crystal & symmetry & system & theory & remark & result & expt. \\
\hline
quaternary Heusler MnCoNiSn & - & (001) biaxial strain, ε_∥ = +1%, ε_⊥ = 0 & r²SCAN & - & net magnetization 1.50 Bohr magnetons per atom & unstrained MnCoNiSn (F-43m): saturation moment per atom 1.2 μB (5 K, magnetisation isotherm to 50 kOe) \\
rhombohedral Ag3TiF7 & R3m & -2% [11-20] uniaxial strain & r²SCAN & without LO-TO splitting & highest phonon wavenumber at q = 0 (without LO–TO splitting) 549 1/cm & - \\
tetragonal Zr3MoPt2 & P4/mmm & - & PET-OMat-S (machine-learned potential) & - & E_f -0.69 eV/atom & - \\
tetragonal Fe3GaAl2 & P4/mmm & ε_biax = -3.6% in the (001) plane & r²SCAN & without LO-TO splitting & highest phonon wavenumber at q = 0 (without LO–TO splitting) 375 1/cm & - \\
rhombohedral InCrO2 & R-3m & ε_biax = +0.5% in the (11-20) plane & HSE06 & without LO-TO splitting & highest phonon wavenumber at q = 0 (without LO–TO splitting) 625 1/cm & - \\
rhombohedral Ca2AuZn3 & R-3m & - & HSEsol+SOC & - & average volume per atom 19.7 Å3/atom & - \\
hexagonal HfPtSi & P63mc & - & LDA (VWN) & - & density of states N(E) averaged over approximately E_F ± 0.2 eV 0.230 states/eV per atom & - \\
orthorhombic BaO2 & Cmcm & - & GAM & doubtful: it relaxed to a cell whose proportions differ from the given one's by over 8% & average volume per atom 21.6 Å3/atom & BaO2 (I4/mmm): volume 16.33 Å³/atom (diffraction) \\
tetragonal YCuTl5 & P4/mmm & - & LAK & - & density of states N(E) averaged over approximately E_F ± 0.2 eV 0.501 states/eV per atom & - \\
tetragonal Cs2GeCl5Br & I4mm & +1.6% [110] uniaxial strain & PBEsol+D3 & - & average volume per atom 28.4 Å3/atom & - \\
rhombohedral BaPdInAl & R3m & - & LDA & - & E_f -0.53 eV/atom & - \\
tetragonal AgCu8 & I4/mmm & ε_biax = +2.4% in the (001) plane & r²SCAN & - & average volume per atom 12.2 Å3/atom & - \\
CaZrSi2O7 & C2 & - & PBEsol & - & average volume per atom 12.4 Å3/atom & volume 12.38 Å³/atom (diffraction) \\
AgSn & P2/m & - & PBEsol+D3(BJ) & - & density of states N(E) averaged over approximately E_F ± 0.4 eV 0.338 states/eV per atom & - \\
monoclinic CaGaAlSe2S2 & P21 & - & r²SCAN & - & electron effective mass 0.49 m_0 & - \\
ScIr2Ga2 & I4/mmm & - & MACE-MPA-0 (machine-learned potential) & - & B_0 141 GPa & - \\
rhombohedral Ga3Al2P4Sb & R3m & - & r²SCAN & - & calculated E_g 0.37 eV & - \\
monoclinic MgAl2Se3S & Cm & - & LDA & - & electron effective mass 0.27 m_0 & - \\
monoclinic RuPSe & P21/c & ε_biax = +2.25% in the (001) plane & r²SCAN & - & maximum first-shell bond length around phosphorus 2.445 angstrom; strain along the (001) plane normal -0.889 % & - \\
orthorhombic Hf5TiIn2 & C222 & - & PET-OMAD-S (machine-learned potential) & - & B_0 103 GPa & - \\
monoclinic Bi4SSe5 & C2/m & - & PET-MAD-S 1.6 (machine-learned potential) & - & G_VRH 16.39 GPa; Young's modulus (Voigt–Reuss–Hill average) 40.82 GPa; Poisson's ratio (Voigt–Reuss–Hill average) 0.246; v_L (polycrystal) 2.652 km s⁻¹; polycrystalline transverse sound velocity 1.540 km s⁻¹; elastic Debye temperature θ_D 163.1 K & - \\
Au3Ag2 & C2/m & at 4 GPa & r²SCAN & without LO-TO splitting & highest phonon wavenumber at q = 0 (without LO–TO splitting) 161 1/cm & - \\
orthorhombic Hf4NiZn & Cmmm & - & PBEsol & - & lowest Γ-point phonon frequency excluding acoustic modes (imaginary reported as negative) 51.11 1/cm & - \\
cubic MgCd3O4 & P-43m & - & HSE06 & - & average volume per atom 15.1 Å3/atom & - \\